Q: What does PBEsol give for orthorhombic SRO?
A: The d$_{max}$ from O to its first coordination shell is 1.982 angstrom.

Q: What does r²SCAN give for NaHgBr$_{2}$ (R$\bar{3}$m, no. 166)?
A: The density is 5.576 g/cm³, the average nearest-neighbor distance is 3.012 angstrom, the unit-cell edge length a is 4.301 angstrom, the unit-cell parameter c is 21.38 angstrom and the mean Hg-site bond distance (CN = 6) is 3.153 angstrom.

Task: estimate the r²SCAN result for ordered HfSn$_{0.5}$Si$_{0.25}$Ge$_{0.25}$O$_{4}$ (P$\bar{4}$m2, no. 115) (+0.8% strain applied along the [110] axis).
Answer: cell volume per atom 12 Å³ per atom

Q: What does PBEsol give for half-Heusler MgPtSb (F$\bar{4}$3m, no. 216)?
A: The electronic density of states near the Fermi level (within about 0.2 eV) is 0.413 states/eV per atom and the avg. Fermi velocity v$_{F}$ is 8.074 10⁵ m/s.

Q: What does PBE give for ordered CdSe$_{0.8}$Te$_{0.2}$ (I$\bar{4}$m2, no. 119)?
A: The electron effective mass is 0.05 mₑ.

Task: estimate the PBEsol result for ordered Sn$_{0.125}$Si$_{0.875}$C (P3m1, no. 156) (-3% strain applied along the [0001] axis).
Answer: average lateral strain 0.377 %

Task: estimate the PBEsol result for CrNb$_{3}$S$_{6}$ (P6$_{3}$22, no. 182) (+0.5% (10$\bar{1}$0) biaxial strain).
Answer: unit-cell parameter c 11.95 angstrom, density 5.135 g/cm³, average nearest-neighbor distance 2.399 angstrom, d$_{min}$(S–first shell) 2.372 angstrom, d$_{max}$ from S to its first coordination shell 2.491 angstrom and strain perpendicular to the (10$\bar{1}$0) plane -0.218 %
In experiments on unstrained CrNb3S6 (P6322), c = 12.076 Å (polycrystal, powder X-ray diffraction).

Q: What does rev-vdW-DF2 give for MoBiF (P$\bar{6}$m2, no. 187) (using the MoSbF cell parameters)?
A: The calculated E$_{g}$ is 0.0 eV.

Q: What does PBE give for MgNi$_{6}$Si$_{6}$ (P6/mmm, no. 191)?
A: The enthalpy of formation is -0.4 eV atom⁻¹.

Q: What does MACE-MPA-0 (machine-learned potential) give for YGa$_{2}$AlN$_{4}$ (Pm, no. 6)?
A: The cell volume per atom is 13 Å³ per atom.

Q: What does LDA give for tetragonal copper iodide?
A: The frequency of the lowest Γ-point optical mode (negative values denote imaginary frequencies) is 48.29 cm^-1.

Task: estimate the rev-vdW-DF2 result for a sheet of Ge4SSeTe2.
Answer: unit-cell edge length a 4.032 angstrom, average nearest-neighbor distance 2.578 angstrom and vertical height h between the lowest and highest atoms 8.398 angstrom

Q: What does PBE give for Ag$_{2}$Cu$_{2}$Al (R3m, no. 160) (+1.2% strain applied along the [0001] axis) (remark: doubtful: the k-mesh, or the interpolation on it, may be too coarse)?
A: The electronic density of states near the Fermi level (within about 0.2 eV) is 0.286 states/eV per atom.

Task: estimate the PBEsol result for HfZr$_{2}$GeS$_{8}$ (Pmm2, no. 25).
Answer: calculated E$_{g}$ 0.0 eV

Task: estimate the r²SCAN result for Ti4Pt3NiGe4 (R3m) (+1.5% biaxial strain in the (0001) plane).
Answer: m$_{h}$* (harmonic average over directions) 0.661 mₑ, energy relative to the unstrained structure 6.869 meV/atom and mean in-plane stress σ$_{∥}$ (positive = tensile) 4.431 GPa

Q: What does PBE+D3 give for indium monotelluride (Fm$\bar{3}$m, no. 225)?
A: The electronic density of states near the Fermi level (within about 0.2 eV) is 0.468 states/eV per atom and the avg. Fermi velocity v$_{F}$ is 9.989 10⁵ m/s.

Q: What does PBE give for Ta$_{3}$S$_{4}$ (C2/m, no. 12) (-2% strain applied along the [100] axis)?
A: The electronic density of states near the Fermi level (within about 0.2 eV) is 0.442 states/eV per atom, the energy relative to the unstrained structure is 3.134 meV/atom and the uniaxial stress (+ tensile, − compressive) is -2.817 GPa.

Task: estimate the r²SCAN result for an atomically thin sheet of GeSb$_{2}$STe$_{3}$ (in-plane uniaxial ε = -3%, ⊥ shortest lattice translation).
Answer: energy relative to the unstrained structure 4.734 meV/atom and 2D uniaxial stress σ (positive in tension) -2.514 N/m

Q: What does PBEsol give for MnFeOS (R3m)?
A: The cell volume per atom is 12 Å³ per atom.

Q: What does PET-MAD-S 1.6+D3(BJ) (machine-learned potential) give for zinc blende ZnS?
A: The incompressibility is 78 GPa.
When it is measured, the bulk modulus is 75 GPa (zincblende).

Task: estimate the SCAN result for SnCuSi$_{2}$O$_{6}$ (C2/c, no. 15) (remark: doubtful: it includes the strain energy of another functional's geometry).
Answer: enthalpy of formation -2.2 eV atom⁻¹

Task: estimate the PW91 result for LuPdGe (P63mc).
Answer: electronic density of states near the Fermi level (within about 0.2 eV) 0.696 states/eV per atom

Task: estimate the PET-OMAD-S (machine-learned potential) result for tetragonal BTO (P4mm, no. 99) (-1.2% (110) biaxial strain).
Answer: cell volume per atom 13 Å³ per atom
As measured, unstrained BaTiO3 (P4mm) has a volume of 12.86 Å³/atom (diffraction).

Q: What does r²SCAN give for ordered Sn$_{2.25}$Si$_{0.75}$O$_{4}$ (C222, no. 21)?
A: The d$_{max}$ from Si to its first coordination shell is 1.874 angstrom.

Q: What does r²SCAN give for ordered Hf$_{0.5}$Zr$_{0.5}$SSe (C2, no. 5) (ordering with C2 symmetry, 67% of pairs unlike)?
A: The cell volume per atom is 32 Å³ per atom.

Q: What does PBE give for Ta$_{2}$NbSi$_{6}$ (C222, no. 21) (under 7.5 GPa pressure)?
A: The d$_{max}$ from Ta to its first coordination shell is 2.800 angstrom and the (V − V$_{0}$)/V$_{0}$ is -3.752 %.

Task: estimate the PBE result for Ba2MnNiO6 (P4/mmm).
Answer: unit-cell edge length a 3.928 angstrom, unit-cell parameter c 8.071 angstrom, density 6.459 g/cm³, average nearest-neighbor distance 2.110 angstrom, d$_{min}$(O–first shell) 1.906 angstrom and d$_{max}$ from O to its first coordination shell 1.964 angstrom

Q: What does WC give for anatase vanadium dioxide (I4$_{1}$/amd, no. 141) (using the NbO$_{2}$ cell parameters)?
A: The max. atomic spin moment m$_{s}$ is 1.119 μ_B.

Q: What does SevenNet-l3i5 (machine-learned potential) give for KLiTa2O6 (R32) (remark: without LO-TO splitting)?
A: The highest-frequency Γ mode without LO–TO splitting is 900 cm^-1.

Task: estimate the rev-vdW-DF2 result for wurtzite gallium(III) arsenide (P6$_{3}$mc, no. 186) (-2.25% strain applied along the [11$\bar{2}$0] axis).
Answer: energy relative to the unstrained structure 4.249 meV/atom and uniaxial stress (+ tensile, − compressive) -2.658 GPa

Q: What does PBE give for CdHg$_{2}$Te$_{3}$ (C2, no. 5) (remark: without LO-TO splitting)?
A: The highest-frequency Γ mode without LO–TO splitting is 173 cm^-1.

Task: estimate the CHGNet 0.3.0 (machine-learned potential) result for ordered Si$_{0.375}$Ge$_{0.625}$ (P$\bar{4}$3m, no. 215) (+1% (001) biaxial strain).
Answer: cell volume per atom 23 Å³ per atom